Simulation summary

| compound | space group | case | functional | cell volume per atom [Å^3/atom] | measured |
|---|---|---|---|---|---|
| ScTaN2O | Fmm2 | - | DFT-HSE06 | 12.7 | - |
| AlZn3Ni3 | R-3m | - | HISS | 13.0 | - |
| SnInAu2Sb2 | R3m | - | optB88-vdW | 26.4 | - |
| Ti3Al | Pmmn | - | MEAM (force field) | 17.0 | Ti3Al (P63/mmc): volume = 16.72 Å³/atom (300 K, diffraction) |
| ScBrI2 | Cm | - | rVV10 | 41.2 | - |
| BiSbSeTe2 | P2/m | +1.5% uniaxial strain along [010] | HSE06+D3(BJ) | 29.8 | - |
| WTe2 | R3m | - | rev-vdW-DF2 | 25.8 | - |
| ZrSiC2 | P3m1 | at 7.5 GPa | DFT-PBEsol | 12.6 | - |
| Sn2SiGeSe8 | P-1 | - | HSE06+D3(BJ) | 22.7 | - |
| SnGaZn2Pd4 | P4/mmm | - | DFT-PBEsol | 14.8 | - |
| gamma-InSe | R3m | - | r²SCAN+rVV10 | 29.4 | - |
| GaIn5As6 | C222 | - | r²SCAN+D3(BJ) | 27.1 | - |
| CdSnTe2 | P3m1 | +1.5% biaxial strain in the (0001) plane | DFT (LDA) | 34.4 | - |
| In4RbI5 | I4/m | - | DFT-HSE06 | 45.2 | - |
| SnGe | Cm | - | DFT (LDA) | 27.2 | - |
| Ca3VN3 | Cmcm | - | PET-OMat-S (machine-learned potential) | 16.1 | volume = 16.04 Å³/atom (diffraction) |